First-principles data

We ran DFT-PBEsol on ordered PbGe<sub>0.75</sub>Sn<sub>0.25</sub> (P3m1) and found that its DOS within ~0.2 eV of E<sub>F</sub> is 0.294 states/eV per atom. When Ge3SiO8 (C2/m) (-2.4% uniaxial strain along [100], other dimensions held) is calculated with hybrid DFT (HSE06), the theoretical energy band gap is 4.6 eV. We ran WC on TiSiC<sub>2</sub> (P6<sub>3</sub>mc) and found that its hole conductivity effective mass (directional harmonic mean) is 0.591 m0. When InTlS<sub>2</sub>-III is calculated with DFT (LDA), the atomic volume is 23 Å3/atom. When InTlS2 (P63/mmc) is measured, the volume is 23.43 Å³/atom (diffraction). We ran MACE-MPA-0 (machine-learned potential) on MoTiSi<sub>4</sub> (Cmme) and found that its formation energy per atom is -0.5 eV/atom. When ZnTe (F-43m) (+1.5% uniaxial strain along [110]) is calculated with PBE+D3(BJ), the strain-induced change in total energy is 0.966 meV per atom and the uniaxial stress (+ tensile, − compressive) is 0.905 GPa. When ordered Ga<sub>0.5</sub>Sc<sub>0.5</sub>N (P3m1) is calculated with PET-OMat-S (machine-learned potential), the atomic volume is 13 Å3/atom. We ran DFT-PBEsol on Al<sub>2</sub>O<sub>3</sub> (R-3) (remark: without LO-TO splitting) and found that its highest phonon wavenumber at q = 0 (without LO–TO splitting) is 727 cm⁻¹. In the lab, Al2O3 (corundum, R-3c) shows a highest zone-centre phonon of 751 cm⁻¹ (ceramic, Raman backscattering). We ran MACE-MPA-0 (machine-learned potential) on AlCo<sub>3</sub>YSi (P6<sub>3</sub>/mmc) and found that its elastic stiffness c44 is 82.40 GPa. When Sc2LuAlO6 (R3) is calculated with WC (remark: doubtful: it includes the strain energy of another functional's geometry), the formation energy per atom is -3.4 eV/atom. We ran DFT-PBEsol on ordered In<sub>0.4</sub>Al<sub>0.4</sub>Ga<sub>0.2</sub>Sb (C2) and found that its mean distance between the antimony site and the 4 closest atoms is 2.721 Å. We ran rigid-ion Morse (force field) on ZnCaO<sub>2</sub> (R-3m) and found that its Debye characteristic temperature from elastic data is 524.6 K.